First-principles data

MgAuPtAl (space group F-43m)
functional: GGA-PBEsol
remark: without LO-TO splitting
highest phonon wavenumber at q = 0 (without LO–TO splitting): 295 cm-1

tetragonal BaRhCoP2 (space group I-4m2)
functional: HSE06
atomic volume: 18.3 Å3/atom

wurtzite CdSe (space group P63mc), +1% biaxial strain in the (10-10) plane
functional: bond-order (force field)
atomic volume: 27.9 Å3/atom
experiment: unstrained CdSe (P63mc): volume = 28.05 Å³/atom (diffraction)

rhombohedral La2TiTe (space group R-3m), on the lattice of La2IrTe
functional: GGA-PBEsol
mean nearest-neighbor separation: 3.074 angstrom
⟨d⟩ from the Ti site to its 6 NNs: 3.069 angstrom

FeGeN2 (space group P63/mmc)
functional: r²SCAN
remark: without LO-TO splitting
highest phonon wavenumber at q = 0 (without LO–TO splitting): 673 cm-1

triclinic GaBiSSe3 (space group P1)
functional: GGA-PBEsol
harmonic mean of the directional hole effective masses: 0.522 m0

tetragonal MgCu2SnSe4 (space group P-42m)
functional: r²SCAN
atomic volume: 24.0 Å3/atom

orthorhombic SrMg2PtSn (space group Fmm2)
functional: r²SCAN+SOC
atomic volume: 24.7 Å3/atom

SnC7 (space group P-43m)
functional: r²SCAN
atomic volume: 8.1 Å3/atom

tetragonal Li2ZnGeS4 (space group I-42m)
functional: DD-PBE0
calculated energy gap: 3.80 eV
experiment: Li2ZnGeS4 (α, orthorhombic): band gap = 4.07 eV

hexagonal SnCdSe2 (space group P63mc), on the lattice of SnZnSe2
functional: HSE06
calculated min. direct gap: 0.398 eV

monoclinic K5InO4 (space group P2/m)
functional: GGA-PBEsol
ΔHf: -1.13 eV/atom

hexagonal Ta2PtAl3 (space group P63/mmc), on the lattice of Ta2NiAl3
functional: r²SCAN
mean nearest-neighbor separation: 2.576 angstrom
⟨d⟩ from the Pt site to its 6 NNs: 2.470 angstrom

ZrNbGe2Sb2 (space group P4mm), -3% biaxial strain in the (001) plane, other dimensions held
functional: r²SCAN
wavenumber of the lowest-lying optical phonon at the Brillouin zone centre (negative if imaginary): 113.4 cm-1

Cr2NiPt5 (space group I4/mmm)
functional: r²SCAN
net magnetic moment μ: 0.91 Bohr magnetons per atom

triclinic Ge2AsPSe2 (space group P-1)
functional: MACE-MPA-0+D3(BJ) (machine-learned potential)
bulk modulus B: 27 GPa